| Compound | Symmetry | Case | Method | Result | observed |
|---|---|---|---|---|---|
| D0a NbNi3 | - | - | vdW-DF3-opt2 | ΔE_f -0.33 eV/atom | formation enthalpy = -127.2 kJ/mol (powder, calorimetry) |
| Bi2ZnB2O7 | Pba2, No. 32 | on the r2SCAN+rVV10 structure | DFT (r2SCAN) | electronic contribution to the dielectric constant 4.30 | - |